Calculated properties

When orthorhombic VInO₄ (single point on the r2SCAN geometry) is calculated with evGW0, the theoretical band gap is 5.64 eV.

We ran HSE on trigonal Pa₂CmO₆ [P3̄m1, no. 164] and found that its theoretical band gap is 0.17 eV.

When rhombohedral Sc₇Cs₂CCl₁₈ [R3̄, no. 148] is calculated with HSE, the theoretical band gap is 0.49 eV.

When tetragonal ScSrBaO₄ [I4mm, no. 107] is calculated with HSE, the theoretical band gap is 0.25 eV.

We ran HSE on TlSrFe2Br8 [P1] and found that its theoretical band gap is 1.54 eV.

We ran GW (G0W0@HSE06) on monoclinic AuCuSe₄ [P2₁/m, no. 11] and found that its theoretical band gap is 0.61 eV. In experiments on it, the optical gap is 0.52 eV (roughly, at room temperature, by diffuse reflectance).

We ran HSE on tetragonal In₂CuS₄ [I4̄, no. 82] and found that its theoretical band gap is 0.38 eV.

When monoclinic HgAg₂GeTeSe₃ [Cm, no. 8] is calculated with GW (G0W0@HSE06), the theoretical band gap is 0.59 eV.

When monoclinic ScPdLaSe₃ [P2₁/m, no. 11] is calculated with GW (G0W0@HSE06), the theoretical band gap is 0.39 eV.

When orthorhombic TaZrCr₂O₈ [Cmmm, no. 65] is calculated with HSE, the theoretical band gap is 0.28 eV.

When Rb3Ti3O(PO4)3(P2O7) [Pca21] (on the r2SCAN structure) is calculated with G0W0@r2SCAN, the theoretical band gap is 5.00 eV. In experiments on it, the band gap is 3.54 eV (orthorhombic, UV-Vis diffuse reflectance).